When B19 TiAu (Pmma) is calculated with r²SCAN, the cell volume per atom is 16.9 Å3/atom. Experiment gives TiAu (Pm-3m) a volume of 17.23 Å³/atom (diffraction).